Calculated properties

PBEsol run on scheelite-type barium molybdate in I4_1/a, +2.4% uniaxial deformation along [100] finished: average volume per atom = 16.4 Å3/atom; vs lab value: unstrained BaMoO4 (I41/a): volume 16.67 Å³/atom (298 K, diffraction)
LAK run on TiCu2Si in F-43m finished: E_form = -0.12 eV/atom
r²SCAN run on NaCaLaBr6 in P3, -0.75% biaxial strain in the (11-20) plane (remark: without LO-TO splitting) finished: ω_max(Γ) = 151 cm⁻¹
optB86b-vdW run on TaW3 in P4/nmm finished: DOS within ~0.2 eV of E_F = 0.330 states/eV per atom
MS-PBEl run on Li2CdTiO4 in I-4 finished: harmonic average of the effective mass of holes over crystal directions = 2.562 mₑ
MACE-MPA-0 (machine-learned potential) run on MoNi2P2 in P-3m1 finished: G_VRH = 59.43 GPa, Young's modulus E in the Hill approximation = 159.4 GPa, single-crystal elastic constant C11 = 242.5 GPa, single-crystal elastic constant C12 = 153.2 GPa, single-crystal elastic constant C13 = 123.3 GPa, single-crystal elastic constant C33 = 229.3 GPa
PET-OMAD-S (machine-learned potential) run on ordered In0.25Ga0.5Al0.25P in I-4 finished: bulk elastic modulus = 76 GPa
WC run on HfSiC2 in P6_3mc, at 2.5 GPa finished: average volume per atom = 12.9 Å3/atom
r²SCAN run on HfZr3V4Sn4 in Amm2 finished: DOS within ~0.4 eV of E_F = 0.650 states/eV per atom, maximum phonon frequency at Γ (simulation cell) = 277.2 cm⁻¹
r2SCAN+D3(BJ) run on LaCu2BiO2Se2 in P4mm (remark: without LO-TO splitting) finished: ω_max(Γ) = 436 cm⁻¹
CHGNet 0.3.0+D3(BJ) (machine-learned potential) run on ZrSe2 (zirconium diselenide) in R-3m finished: average volume per atom = 25.2 Å3/atom
r²SCAN run on BaCo2Si2 in I4/mmm finished: DOS within ~0.2 eV of E_F = 0.322 states/eV per atom
r²SCAN run on BaMnWO6 in P312 finished: harmonic average of the effective mass of holes over crystal directions = 1.933 mₑ, maximum local spin moment = 2.652 μB
LMBJ run on Li2WO4 in Fd-3m finished: theoretical energy band gap = 5.86 eV; vs lab value: Li2WO4 (R-3): optical gap 3.5 eV (indirect allowed Tauc fit, UV-Vis Kubelka-Munk Tauc plot)
PBEsol+DMFT run on B19 TiPt in Pmma finished: maximum long-time d-shell magnetic moment in the paramagnetic phase = 0.224 μB, instantaneous d-shell moment (maximum over sites) = 1.615 μB, m*/m_band = 1.206
PBEsol run on LiLa2AuO2Se2 in P-4m2, +2.4% biaxial strain in (001), no Poisson relaxation (remark: without LO-TO splitting) finished: ω_max(Γ) = 412 cm⁻¹
PBEsol run on MnCo5Pt2 in I4/mmm finished: bulk elastic modulus = 214 GPa
PET-OMat-S (machine-learned potential) run on NbTiCN in P2/m finished: G_VRH = 153.7 GPa, Young's modulus E in the Hill approximation = 387.8 GPa, ν (Hill average) = 0.262, polycrystalline P-wave velocity = 8.524 km s⁻¹, transverse elastic wave velocity in the polycrystal = 4.843 km s⁻¹, Debye temperature derived from elastic moduli = 730.5 K; vs lab value: NbTiCN (alloy, Fm-3m): Young's modulus 460 GPa (sound velocity), Poisson's ratio 0.22 (sound velocity)
MACE-MPA-0 (machine-learned potential) run on LaLuScCd3 in I4/mmm finished: G_VRH = 23.58 GPa, Young's modulus E in the Hill approximation = 61.87 GPa, single-crystal elastic constant C11 = 97.47 GPa, single-crystal elastic constant C12 = 12.12 GPa, single-crystal elastic constant C13 = 50.08 GPa, single-crystal elastic constant C33 = 79.74 GPa
rev-vdW-DF2 run on ordered AuBr1.5Cl0.5 in Pm finished: average volume per atom = 28.4 Å3/atom
PET-OMat-S+D3(BJ) (machine-learned potential) run on ordered Cs0.5K0.5CdAs in P-3m1 (remark: without LO-TO splitting) finished: ω_max(Γ) = 189 cm⁻¹
PET-OMAD-S (machine-learned potential) run on In2PBi in I-42d finished: G_VRH = 19.80 GPa, Young's modulus E in the Hill approximation = 51.88 GPa, single-crystal elastic constant C11 = 63.90 GPa, single-crystal elastic constant C12 = 38.10 GPa, single-crystal elastic constant C13 = 36.69 GPa, single-crystal elastic constant C33 = 59.31 GPa
PET-MAD-S 1.6+D3(BJ) (machine-learned potential) run on BaZnOTe in Cmcm (remark: without LO-TO splitting) finished: ω_max(Γ) = 581 cm⁻¹
HSE06 run on SrPbSb2O4Cl2 in Amm2 finished: lowest zone-center optical phonon frequency (negative if imaginary) = 69.98 cm⁻¹